Formula & Symmetry & measured & Method & Result \\
\hline
orthorhombic Y$_{4}$Co$_{3}$Zn & Pmm2 & - & r2SCAN & largest on-site spin moment (sphere-integrated) 1.59 μB \\
tetragonal ordered ZrFeIrGa$_{0.5}$Al$_{0.5}$ & P$\bar{4}$m2 & - & r2SCAN & largest on-site spin moment (sphere-integrated) 2.56 μB; avg. spin splitting (VBM − 1 eV to VBM) 0.107 eV; average spin splitting in the lowest 1 eV of unoccupied states 0.14 eV; largest transport spin polarization 15 %; stabilization energy of the best altermagnetic state over the best competing magnetic state 51 meV per magnetic atom \\
orthorhombic YCrAs$_{3}$ & Pmc2$_{1}$ & - & r2SCAN & largest on-site spin moment (sphere-integrated) 2.63 μB; stabilization energy of the best altermagnetic state over the best competing magnetic state -40 meV per magnetic atom \\
VPd9Ga2 & P4/mmm & - & r2SCAN & largest on-site spin moment (sphere-integrated) 1.40 μB \\
monoclinic MgMn$_{2}$Au$_{8}$ & C2/m & - & r2SCAN & largest on-site spin moment (sphere-integrated) 4.26 μB \\
orthorhombic Mn$_{3}$Ni$_{2}$RhAs$_{3}$ & Amm2 & - & r2SCAN & largest on-site spin moment (sphere-integrated) 3.87 μB \\
tetragonal BaMnSb$_{2}$ & I4/mmm & ordered moment = 3.95 μB (for Mn, at 4 K, by neutron diffraction, on a single crystal) & r2SCAN+rVV10 & largest on-site spin moment (sphere-integrated) 4.16 μB \\
monoclinic BaCrSeO$_{6}$ & C2 & - & r2SCAN & largest on-site spin moment (sphere-integrated) 1.60 μB \\